Simulation summary

Q: What does PET-MAD-S 1.6+D3(BJ) (machine-learned potential) give for GaSb?
A: The V/N is 28.4 A^3/atom.

Q: What does vdW-DF3-opt2 give for PbCdSTe (P3m1, No. 156)?
A: The effective mass of electrons is 0.37 mₑ.

Q: What does SevenNet-l3i5 (machine-learned potential) give for HfMoGe (Pnma) (+4.5% biaxial strain in the (100) plane, other dimensions held)?
A: The wavenumber of the lowest-lying optical phonon at the Brillouin zone centre (negative if imaginary) is 60.63 cm^-1.

Task: estimate the PBEsol result for MnZrO$_3$ (R$\bar{3}$, No. 148) (remark: without LO-TO splitting).
Answer: highest optical phonon frequency at Γ 610 cm^-1

Experiment gives unstrained CuBiS2 (Pnma) a volume of 21.85 Å³/atom (diffraction).
Q: What does r2SCAN give for CuBiS$_2$ (Pnma, No. 62) (uniaxial [001] strain of -0.8%)?
A: The V/N is 21.9 A^3/atom.

Q: What does PBEsol give for MgInNO (Pmc2$_1$, No. 26)?
A: The wavenumber of the lowest-lying optical phonon at the Brillouin zone centre (negative if imaginary) is 76.72 cm^-1.

Q: What does PET-MAD-S 1.6 (machine-learned potential) give for Cu2Ga4As2Se3S (C2)?
A: The VRH shear modulus G is 33.28 GPa, the Young's modulus (Voigt–Reuss–Hill average) is 85.27 GPa, the Γ-point frequency of the computational cell's topmost phonon branch is 302.5 cm^-1, the ΔH$_{mix}$ relative to CuGa$_2$AsSe$_2$ (I$\bar{4}$m2) and CuGa$_2$AsS$_2$ (I$\bar{4}$m2) is 0.252 meV per atom, the isotropic Poisson ratio (VRH) is 0.281 and the v$_L$ (polycrystal) is 4.558 km s⁻¹.

Task: estimate the HSE06 result for MgPtCuIn (F$\bar{4}$3m, No. 216).
Answer: bulk modulus 115 GPa

Q: What does optB88-vdW give for Ti$_3$Nb$_3$Ir$_2$ (Pmm2, No. 25)?
A: The density of electronic states g(E) within roughly 0.2 eV on either side of the Fermi level is 0.899 states/eV per atom.

Q: What does PBEsol give for FeCo$_3$Cu$_2$ (P2/m, No. 10)?
A: The ⟨d⟩ from the Cu site to its 12 NNs is 2.490 Å.

Task: estimate the optB88-vdW result for Mg$_6$AgSn (P4/mmm, No. 123) (with the lattice vectors of Mg$_6$InSn).
Answer: density of electronic states g(E) within roughly 0.2 eV on either side of the Fermi level 0.383 states/eV per atom

In experiments on unstrained SiC (cubic, F-43m), the smallest direct gap is 6.0 eV (300 K).
Task: estimate the AM05 result for SiC (Imm2) (+1.6% biaxial strain in the (100) plane, other dimensions held).
Answer: computed lowest direct band-gap energy E$_{dir}$ 1.679 eV